Simulation summary

PBEsol predicts that BiMn₂BaAs (I4mm, no. 107) (remark: not the ground state) has an average volume per atom of 22 Å3/atom.
r2SCAN+D3(BJ) predicts that rhombohedral WS₂ (+1.2% [112̄0] uniaxial strain) has an average volume per atom of 18 Å3/atom. Experimentally, unstrained WS2 (R3m) has a volume of 17.74 Å³/atom (diffraction).
r2SCAN predicts that GaS (Pnnm, no. 58) (-1% [100] uniaxial strain) has an average volume per atom of 23 Å3/atom. As measured, unstrained GaS (P63/mmc) has a volume of 21.57 Å³/atom (diffraction).
PET-MAD-S 1.6 (machine-learned potential) gives Cd₂ZnAl₃La₆ (Cmmm, no. 65) an average volume per atom of 28 Å3/atom.
LDA predicts that SrCl₂ (Pnma, no. 62) has an average volume per atom of 27 Å3/atom. Experiment gives SrCl2 (Fm-3m) a volume of 28.30 Å³/atom (diffraction).
PET-MAD-S 1.6 (machine-learned potential) gives PbLaSbO₆ (P312, no. 149) (+1% equibiaxial strain in (112̄0)) an average volume per atom of 15 Å3/atom.
HSE06 predicts that CaBa₃ (Pmm2, no. 25) has an average volume per atom of 61 Å3/atom.
PET-OMAD-S (machine-learned potential) predicts that RhKSe₂ (R3m, no. 160) (+3% equibiaxial strain in (0001)) has an average volume per atom of 23 Å3/atom.